Calculated properties

Formula & Space group & experiment & Method & Remark & Formation energy [eV/atom] \\
\hline
TaW6 & Fmmm & - & DFT (PBE) & - & 0.0 \\
SnGeTe2 & Pmc21 & - & r2SCAN meta-GGA & doubtful: it includes the strain energy of another functional's geometry & -0.1 \\
TiWO5 & Pmc2_1 & - & PW91 & doubtful: it includes the strain energy of another functional's geometry & -2.5 \\
ZrHfSiGe & Pmm2 & - & DFT (PBE) & - & -0.5 \\
CsRbPb2F6 & P4/mmm & - & PBE+D3(BJ) & doubtful: it includes the strain energy of another functional's geometry & -2.6 \\
Li2TaNbO6 & C2/c & - & r2SCAN+rVV10 & - & -2.8 \\
Pb3SnTi2O9 & Pmm2 & - & SCAN & doubtful: it includes the strain energy of another functional's geometry & -2.3 \\
Ag2NiSn & Fm-3m & - & PET-OMat-S (machine-learned potential) & - & 0.2 \\
HfMoNbN3 & Imm2 & - & r2SCAN meta-GGA & doubtful: it includes the strain energy of another functional's geometry & -1.2 \\
SnPb6Ge7 & C2 & - & PET-OMat-S (machine-learned potential) & - & 0.2 \\
ordered Sc0.5In0.5N & P4/mmm & - & PET-OMat-S+D3(BJ) (machine-learned potential) & - & -0.9 \\
RuNiGeSi & Pm & - & DFT (PBEsol) & - & -0.5 \\
W2Nb2S3Se5 & Pm & - & DFT (PBE) & doubtful: it includes the strain energy of another functional's geometry & -0.8 \\
Ta3TiVC5 & I4mm & - & MACE-MPA-0 (machine-learned potential) & - & -0.7 \\
CsMgI3 & P6_3/mmc & - & PET-OMat-S (machine-learned potential) & - & -1.4 \\
ordered TiSi0.5Ge0.5 & Pmmm & - & DFT (PBE) & - & -0.5 \\
Hf2NbO6 & P-3m1 & - & DFT (PBE) & doubtful: it includes the strain energy of another functional's geometry & -3.0 \\
Ge2ZrTiO6 & I4mm & - & DFT (PBE) & - & -2.3 \\
Tl2InCl3 & Cmmm & - & PET-MAD-S 1.6 (machine-learned potential) & - & -1.1 \\
TiS2 & P-3m1 & formation enthalpy -407 kJ/mol, or -1.406 eV/atom (powder, thermochemical tables of Kubaschewski et al.) & r2SCAN+rVV10 & - & -1.6 \\
BaTi2HfO6 & R32 & - & MACE-MPA-0 (machine-learned potential) & - & -3.0 \\
Pb3Ti2O7 & I4/mmm & - & LAK & doubtful: it includes the strain energy of another functional's geometry & -2.4 \\
TiTaSi2 & Pmm2 & - & r2SCAN meta-GGA & doubtful: it includes the strain energy of another functional's geometry & -0.4 \\
LiBeN & P2_1/c & - & PBE+D4 & doubtful: it includes the strain energy of another functional's geometry & -1.0 \\
Dy3Co2Si2 & Pbcm & - & DFT (PBE) & - & -0.6 \\
Ba3MnO5 & I4/mcm & - & PBE+U & - & -2.7 \\
RuGa3 & P4_2/mnm & - & DFT (PBEsol) & - & -0.4 \\
Ta3WC4 & Pmmm & - & vdW-DF-cx & - & -0.5 \\
Hf3Ge3N8 & R3 & - & DFT (PBEsol) & doubtful & -0.7 \\
TaNb3C2N2 & Cm & - & PET-OMat-S (machine-learned potential) & - & -0.7 \\
Ge4SSe2Te & Cm & - & MACE-MPA-0 (machine-learned potential) & doubtful: it includes the strain energy of another functional's geometry & -0.2 \\
IrPtSi2 & Pmn2_1 & - & WC & doubtful: it includes the strain energy of another functional's geometry & -0.8 \\